Calculated properties

BaSn2O3 in Cmcm; MACE-MPA-0 (machine-learned potential); K0 34 GPa
RhNiP in P4/nmm, (100) surface, 8.7 Å film; r2SCAN; D(E) averaged from about 0.2 eV below to about 0.2 eV above EF 0.405 states/eV per atom
La3CrO in Pm-3m; PBEsol; K0 65 GPa
trigonal Hf2Nb4CN5 in P3m1, No. 156, neutral point defect V_Hf (next to 6 N), 48-atom simulation cell; r2SCAN; D(E) averaged from about 0.4 eV below to about 0.4 eV above EF 0.235 states/eV per atom
ε-FeSi, point defect Ag_Fe, sublattice concentration 1/32; PBEsol (remark: doubtful: the moment doesn't fit the electron count, so bands are partly filled on this k-mesh); total spin moment ms of the cell 2.608 μ_B; highest spin moment of any atom 0.263 μ_B
trigonal TiNbSi in P31m, No. 157, point defect Mg_Ti, sublattice concentration 1/9; HISS; D(E) averaged from about 0.4 eV below to about 0.4 eV above EF 0.347 states/eV per atom
BiBr in P-1, Sn substituting for Bi (site 3 of 4), 1 in 16; LDA (remark: doubtful: it includes the strain energy of another functional's geometry); substitution energy E_sub 0.85 eV
tetragonal HfFeNiSi2 in I-4m2, No. 119, point defect Sb_Si, sublattice concentration 1/10; r2SCAN; D(E) averaged from about 0.4 eV below to about 0.4 eV above EF 0.564 states/eV per atom
tetragonal Ti5Ru4Zn in P4/mmm, No. 123, (101) surface, 9.0 Å thick film; HISS; calculated energy band gap 0.00 eV
hexagonal Nb4B2SnS in P-6m2, No. 187, (11-20) surface, 8.2 Å thick film; r2SCAN; surface energy 2.50 J m⁻²
tetragonal SrPtNiGa2 in P4/nmm, No. 129, neutral point defect V_Ga (4-fold site), 30-atom supercell, referenced to the pure elements; r²SCAN+SOC (remark: doubtful: it includes the strain energy of another functional's geometry); ΔEf 1.77 eV
Nb2CrMn in Fm-3m, neutral Nb-on-Cr antisite, 32-atom cell, from the pure elements; r2SCAN; ΔEf 0.40 eV
LaZn4Ga2 in P2/m; r2SCAN; calculated energy band gap 0.00 eV
cubic SrRuO3 in Pm-3m; r2SCAN; D(E) averaged from about 0.4 eV below to about 0.4 eV above EF 0.273 states/eV per atom; spin polarization ratio near the Fermi energy -55.90 %; Hill-averaged shear modulus GH 95.85 GPa; Hill-averaged Young's modulus 244.7 GPa; elastic stiffness coefficient c11 361.2 GPa; elastic stiffness coefficient c12 93.06 GPa [experiment: SrRuO3 (Pnma): shear modulus 60.1 GPa (sound velocities), Young's modulus 161 GPa (sound velocities)]
cubic CsLiSeO4 in F-43m, No. 216, (110) surface, 11.5 Å thick film; r²SCAN+rVV10; surface energy 0.35 J m⁻²
monoclinic Zn3Se2Te in Cc, No. 9, (010) surface, 6.1 Å thick film; r2SCAN; ionization energy 5.83 eV